First-principles data

Calculations on alpha-Ti (P63/mmc) (at 3 GPa) with GFN1-xTB (tight binding) yield a volume of 17.9 Å³/atom. Measurements on Ti (P63/mmc) at ambient pressure find a volume of 17.66 Å³/atom (diffraction).
Calculations on Al2Os (I4/mmm, No. 139) ((110) plane strained biaxially by +0.5%) with PBEsol on HSE06 bands + SOC yield an electron mobility at 300 K (mean over directions) of 101.7 cm²/(V s), an electron mobility at 300 K (in the strained plane, on average) of 105.4 cm²/(V s) and an electron mobility at 300 K (normal to the strained plane) of 94.34 cm²/(V s).
Calculations on ReSTe (F-43m, No. 216) with PET-OMAD-S (machine-learned potential) yield a longitudinal speed of sound in a polycrystal of 3.909 km/s, a transverse speed of sound in a polycrystal of 2.077 km/s and an elastic Debye temperature of 250.1 K.
With DFT-r2SCAN, we obtain for AlB2-type titanium diboride (P6/mmm, No. 191) (+2% equibiaxial strain in (0001), other strain components zero) a phonon-limited resistivity at 300 K of 8.3 μΩ cm. Experiment gives unstrained TiB2 (P6/mmm) a resistivity of 7 μΩ cm.